DFT results

| compound | space group | case | functional | volume [A^3/atom] | experiment |
|---|---|---|---|---|---|
| ordered WGe0.5Si0.5 | P-6m2 | - | PET-MAD-S 1.6 (machine-learned potential) | 15 | - |
| PbSb2O6 | P-31m | -1% biaxial strain in the (0001) plane | PET-MAD-S 1.6 (machine-learned potential) | 15 | unstrained PbSb2O6 (P-31m): volume = 14.49 Å³/atom (diffraction) |
| PbZnY | F-43m | - | PET-OMAD-S (machine-learned potential) | 25 | - |
| antifluorite Mg2Ge | - | - | PBEsol | 21 | - |
| V3N | P6322 | - | MACE-MPA-0 (machine-learned potential) | 12 | - |
| Rb3As | P63/mmc | - | PBEsol | 42 | - |
| Al4Os3Ru | Im-3m | - | PBEsol | 13 | - |
| cubic InP | F-43m | - | PET-MAD-S 1.6 (machine-learned potential) | 26 | volume = 25.03 Å³/atom (diffraction) |
| purple plague (AuAl2) | Fm-3m | - | PET-OMat-S (machine-learned potential) | 18 | volume = 18.00 Å³/atom (diffraction) |
| WC-type TaC | - | - | PBEsol | 11 | TaC (Fm-3m): volume = 11.04 Å³/atom (diffraction) |
| AlAgSi | P4/nmm | - | PBE+D3(BJ) | 17 | - |
| rocksalt PbTe | Fm-3m | +2.25% biaxial strain in the (001) plane | PET-OMat-S (machine-learned potential) | 37 | unstrained PbTe (Fm-3m): volume = 33.60 Å³/atom (diffraction) |